Q: What does HSE06 hybrid DFT give for sulphotsumoite (Bi₃Te₂S)?
A: The calculated band gap is 0.06 eV.

Task: estimate the r2SCAN meta-GGA result for Na₂MoO₄ (space group R3̄).
Answer: magnetic moment 0.00 μB/atom

Q: What does r2SCAN meta-GGA give for cubic Lu₂Ge₂O₇?
A: The volume is 10.7 Å³/atom.
When Lu2Ge2O7 (P41212) is measured, the volume is 12.57 Å³/atom (diffraction).

Task: estimate the r2SCAN meta-GGA result for GaRhSe3 (space group Pnma).
Answer: bulk modulus 37 GPa

Q: What does r2SCAN meta-GGA give for the (331) surface of ScMg3 (space group I-43m)?
A: The surface energy is 0.93 J/m2.

Task: estimate the r2SCAN meta-GGA result for a (111)-oriented surface of TiTaOs₂ (space group Fm3̄m).
Answer: work function 3.76 eV

Q: What does r2SCAN+rVV10 give for a neutral Te-site vacancy (V_Te) in Ba₅Bi₂Te₂ (space group R3) (Te-rich growth conditions)?
A: The formation energy is 4.59 eV.

Q: What does HSE06 hybrid DFT give for Sr₃Ag₂S₄ (space group R3̄m)?
A: The calculated band gap is 2.69 eV.

Task: estimate the r2SCAN meta-GGA result for a (112)-oriented surface of D022 TaAl₃ (slab: large).
Answer: adsorption energy of H by r2SCAN -0.67 eV

Task: estimate the HSE06 hybrid DFT result for CsNdTe₂ (space group P6₃/mmc) (remark: 4f levels left out).
Answer: calculated band gap 1.87 eV

Q: What does a fit to the RPA's screening (on r2SCAN's bands) give for ordered Mg₀.₂₅Cd₀.₇₅S (space group Pm3̄m)?
A: The inverse range of the screening is 1.31 Å⁻¹.

Task: estimate the r2SCAN meta-GGA result for a (101̄1)-oriented surface of ordered Ta₀.₅Nb₀.₅C (space group P6₃/mmc).
Answer: surface energy 2.51 J/m2